| compound | symmetry | case | functional | atomic volume [Å³ per atom] | measured |
|---|---|---|---|---|---|
| Li2RbPSe2S2 | Fmm2 | - | PBEsol | 23.4 | - |
| tetragonal intermetallic Ti2AgAl8 | #123 | - | EAM (force field) | 17.9 | - |
| In3AlNSb3 | Amm2 | - | PET-MAD-S 1.6 (machine-learned potential) | 28.0 | - |
| monoclinic Rb2YScSeS3 | #6 | - | LDA | 24.9 | - |
| Mg2CdZn3Te6 | P3m1 | +2.4% biaxial strain in the (0001) plane | PBEsol | 31.6 | - |
| hexagonal Mo6GeSi2 | #189 | - | LDA | 14.3 | - |
| hexagonal intermetallic AuCu3 | #194 | - | HSEsol | 12.9 | AuCu3 (Pm-3m): volume 13.08 Å³/atom (diffraction) |
| monoclinic BaAg2SnS2Se2 | #5 | under biaxial strain of -1% in the (001) plane | PET-OMat-S+D3(BJ) (machine-learned potential) | 25.8 | - |
| tetragonal RbI2 (rubidium iodide) | #139 | - | r2SCAN+D3(BJ)-ATM+SOC | 48.3 | - |
| orthorhombic Sc2HfN3 (scandium hafnium nitride) | #71 | - | rMS-RPBEl | 11.6 | - |
| orthorhombic SrSnSSe | #25 | - | r²SCAN | 28.5 | - |
| tetragonal intermetallic TiNi5Al4 | #123 | - | r2SCAN+rVV10 | 12.0 | - |
| Y2S2Se | Immm | - | PET-OMAD-S (machine-learned potential) | 26.6 | - |
| trigonal HgSb2 (mercury antimonide) | #164 | - | AM05 | 27.6 | - |
| hexagonal HgP2 (mercury phosphide) | #194 | - | rVV10 | 23.8 | - |
| PdSe2Br6 | P-1 | at 2 GPa | rVV10 | 27.6 | - |
| orthorhombic LaSe2 (lanthanum diselenide) | #71 | under biaxial strain of +2.25% in the (010) plane | HSE06 | 30.5 | - |
| Pb2Si3C4Ge | R3m | at 6 GPa | r²SCAN | 14.7 | - |
| monoclinic ordered CdS0.75Te0.125Se0.125 | #6 | - | r²SCAN | 26.9 | - |
| Ga4N3As | P3m1 | - | GFN1-xTB (tight binding) | 15.7 | - |
| rhombohedral ordered Sn0.25Ge0.75O2 | #148 | - | PBEsol | 9.3 | - |
| hexagonal Zr4AlB7 (zirconium aluminum boride) | #187 | - | PET-OMAD-S (machine-learned potential) | 11.0 | - |
| orthorhombic intermetallic AlTaPt2 | #25 | - | r2SCAN-L | 15.8 | - |
| orthorhombic ordered In0.25Ga0.5Al0.25As | #38 | - | PBEsol | 24.0 | - |